Computed values

In the lab, Si (Fd-3m) shows a volume of 20.02 Å³/atom (298 K, diffraction). 2H-Si was studied in HSE, where its volume equals 20 A^3/atom.
Within GGA-PBEsol, Ba2Zn7Al [P-4m2] is found to have a volume of 21 A^3/atom.
Within PET-OMAD-S (machine-learned potential), Cd2Mg2SSe3 [P3m1] is found to have a ΔHf of -0.9 eV atom⁻¹.
V3Cr4 intermetallic [R-3] was studied in GGA-PBEsol, where its ΔHf equals -0.1 eV atom⁻¹.
Hf3Ni3Ge2Si [P-62m] ((10-10)-plane biaxial strain: +2.4%) was studied in r²SCAN, where its mean density of states in a window of roughly ±0.2 eV centred on EF equals 0.456 states/eV per atom and its mean in-plane stress (negative in compression) equals 5.961 GPa.
Within GGA-PBEsol, Ga2SbNAs2 [P3m1] is found to have a mean density of states in a window of roughly ±0.4 eV centred on EF of 0.343 states/eV per atom.
In experiments on CaTiO3 (Pnma), the band gap is 3.6 eV (approximate). tetragonal CaTiO3 perovskite was studied in PBE0, where its theoretical VBM–CBM gap equals 4.6 eV.
Within MACE-MPA-0 (machine-learned potential), the iridium cobalt silicide IrCoSi4 [R-3m] is found to have a C44 of 46.52 GPa, a VRH Poisson's ratio of 0.396, a longitudinal sound speed in the polycrystalline material of 5.727 km s⁻¹, a speed of sound (shear waves, polycrystal) of 2.378 km s⁻¹ and an elastic Debye temperature θD of 329.7 K.
the titanium aluminum indium nitride Ti2Al3InN6 [P1] was studied in HSE, where its theoretical direct band gap equals 1.042 eV.
Within HSE, the lanthanum palladium antimonide LaPd2Sb [Fm-3m] (remark: without LO-TO splitting) is found to have a top zone-centre optical mode of 134 cm⁻¹.
the technetium platinum oxide TcPt3O6 [Cmmm] ((010)-plane biaxial strain: +1.5%) was studied in r²SCAN, where its volume equals 12 A^3/atom.
Within optB88-vdW, the lead mercury sulfide Pb3HgS4 [P-43m] is found to have a ΔHf of -0.4 eV atom⁻¹.
Al2IBr [C2/m] was studied in evGW@r2SCAN, where its theoretical direct band gap equals 1.917 eV.
the potassium manganese fluoride KMn2F7 [Cmmm] was studied in TM, where its magnetization M equals 0.8 Bohr magnetons per atom.
Within GGA-PBEsol, RuIrNi3Al5 intermetallic [P-1] (P-1 ordered phase, 67% dissimilar pairs) is found to have a volume of 13 A^3/atom.
Within PBEsol0, Be8CoIrAl2 intermetallic [P-4m2] ([100] axis strained uniaxially by +1%) (remark: doubtful: the k-points may have missed a band edge, or a crossing of bands) is found to have a theoretical VBM–CBM gap of 1.3 eV.